Al3SSe2 (C2/c) by PBEsol → density of states N(E) averaged over approximately EF ± 0.4 eV 0.399 states/eV per atom, configurational energy (Immm ordering taken as zero) 0.983 meV atom⁻¹
CMn2 (C2/m), spins up-up-down-down by PBEsol+SOC → density of states N(E) averaged over approximately EF ± 0.4 eV 0.895 states/eV per atom, maximum local spin moment 1.689 μ_B, maximum magnitude of the site-projected orbital moment 0.008 μ_B, energy relative to the ferromagnetically initialized state 15.16 meV per Mn atom
CrRh2S4 (Fd-3m) by PBEsol (remark: doubtful: the average over energy may be far from the value at the Fermi level itself, and can even change the other way) → density of states N(E) averaged over approximately EF ± 0.4 eV 0.616 states/eV per atom
Pb3Ag2Zn2P4 (P-3m1) by HSEsol → density of states N(E) averaged over approximately EF ± 0.4 eV 0.111 states/eV per atom
NiTi8Zn3 (P4/mmm) by HSE06 → density of states N(E) averaged over approximately EF ± 0.4 eV 0.564 states/eV per atom
Ag8In3 (C2/m), [100]–[010] shear strain: +2.4% by BEEF-vdW → density of states N(E) averaged over approximately EF ± 0.4 eV 0.280 states/eV per atom
CoHfSi (Pnma), [001]–[100] shear strain: +5.4% by PBEsol → density of states N(E) averaged over approximately EF ± 0.4 eV 0.687 states/eV per atom, strain energy 15.23 meV atom⁻¹, shear stress σs 6.284 GPa
BaO6SrTaZr (P4_2/mmc) by PBEsol → density of states N(E) averaged over approximately EF ± 0.4 eV 0.188 states/eV per atom, frequency of the highest optical mode at Γ in the computed cell 793.5 cm^-1, configurational energy (F-43m ordering taken as zero) -2.044 meV atom⁻¹
CdLi9Mg2O3 (P-3m1), at the lattice parameters of Li9Mg2CoO3 by r²SCAN → density of states N(E) averaged over approximately EF ± 0.4 eV 0.367 states/eV per atom
O9V4 (Pnma) by HSE06 (remark: doubtful: the cell isn't fully relaxed) → density of states N(E) averaged over approximately EF ± 0.4 eV 0.054 states/eV per atom, spin polarisation near the Fermi level 99.99 %, maximum local spin moment 1.089 μ_B
SeTeZr (P1) by MS2 → density of states N(E) averaged over approximately EF ± 0.4 eV 0.186 states/eV per atom
Mg2TaO3 (Immm), on the lattice of Mg2VO3 by PBEsol (remark: doubtful: a missing or small moment may come from starting with too little spin, or none) → density of states N(E) averaged over approximately EF ± 0.4 eV 0.301 states/eV per atom
Ga3Np (P4/mmm), uniaxial strain ∥ [110]: +2.25%, transverse dimensions constant by PBEsol+SOC (remark: not the ground state) → density of states N(E) averaged over approximately EF ± 0.4 eV 1.535 states/eV per atom, maximum local spin moment 3.065 μ_B, maximum magnitude of the site-projected orbital moment 3.105 μ_B; vs experiment: unstrained Ga3Np (Pm-3m): ordered moment = 1.56 μB (polycrystal, for Np, 237Np Mössbauer hyperfine field)
Si3VW4 (I4/mcm) by r²SCAN → density of states N(E) averaged over approximately EF ± 0.4 eV 0.505 states/eV per atom
Cu2PbS4Zn (Ama2) by r²SCAN → density of states N(E) averaged over approximately EF ± 0.4 eV 0.360 states/eV per atom
CoMgNi3O8 (R-3m) by HISS (remark: doubtful: the cell's symmetry or starting geometry may have kept it from a lower structure) → density of states N(E) averaged over approximately EF ± 0.4 eV 0.344 states/eV per atom
AsBiGa2Sn4 (Aem2) by LDA → density of states N(E) averaged over approximately EF ± 0.4 eV 0.177 states/eV per atom
CGe3Si2 (P3m1), uniaxial [0001] strain of +1.5% by PBEsol → density of states N(E) averaged over approximately EF ± 0.4 eV 0.173 states/eV per atom, strain energy 2.596 meV atom⁻¹, uniaxial stress (tension positive) 3.103 GPa
Al5Ge4InRh2Y6 (Amm2) by r²SCAN → density of states N(E) averaged over approximately EF ± 0.4 eV 0.292 states/eV per atom
GeLiPdSc (P4/nmm) by SCAN (remark: doubtful) → density of states N(E) averaged over approximately EF ± 0.4 eV 0.415 states/eV per atom
V10Fe (C2/m) by r²SCAN+rVV10 → density of states N(E) averaged over approximately EF ± 0.4 eV 1.224 states/eV per atom
BHfZr (P2/m), +1.6% isotropic strain within the (001) plane by PBEsol → density of states N(E) averaged over approximately EF ± 0.4 eV 0.615 states/eV per atom, strain energy 7.604 meV atom⁻¹, avg. in-plane stress (+ = tension) 4.819 GPa
C2LaRu (P4_1) by vdW-DF → density of states N(E) averaged over approximately EF ± 0.4 eV 0.543 states/eV per atom
C20H20AsF6O4S12 (P-1), 3 GPa by PBEsol+D3 → density of states N(E) averaged over approximately EF ± 0.4 eV 0.067 states/eV per atom
Sn5Si2C7 (R3m) by rev-vdW-DF2 → density of states N(E) averaged over approximately EF ± 0.4 eV 0.249 states/eV per atom
Au7Nb6 (R-3m) by r²SCAN → density of states N(E) averaged over approximately EF ± 0.4 eV 0.973 states/eV per atom
CoS5U2 (C2/c), +3% isotropic strain within the (001) plane by PBEsol → density of states N(E) averaged over approximately EF ± 0.4 eV 1.432 states/eV per atom, spin polarisation near the Fermi level 69.14 %, maximum local spin moment 1.589 μ_B, strain energy 9.623 meV atom⁻¹, avg. in-plane stress (+ = tension) 2.580 GPa
CoIrTi8 (P2_1/m), [001]–[100] shear strain: +1.5% by r²SCAN → density of states N(E) averaged over approximately EF ± 0.4 eV 1.181 states/eV per atom, strain energy 0.750 meV atom⁻¹, shear stress σs 1.000 GPa
CPb5Si10 (P3m1) by HSEsol → density of states N(E) averaged over approximately EF ± 0.4 eV 0.163 states/eV per atom
B6LaNi12 (R-3m) by r²SCAN → density of states N(E) averaged over approximately EF ± 0.4 eV 0.510 states/eV per atom, modulus of rigidity (Hill average) 104.2 GPa, E_Hill 266.8 GPa, stiffness matrix element C11 341.1 GPa, stiffness matrix element C12 137.7 GPa, stiffness matrix element C13 131.8 GPa
Ag5AuCu2 (Amm2) by r²SCAN → density of states N(E) averaged over approximately EF ± 0.4 eV 0.258 states/eV per atom, configurational energy (Pmm2 ordering taken as zero) 20.58 meV atom⁻¹
CoNiPt4 (P4/nmm) by PBEsol → density of states N(E) averaged over approximately EF ± 0.4 eV 1.218 states/eV per atom, spin polarisation near the Fermi level -35.35 %, maximum local spin moment 2.010 μ_B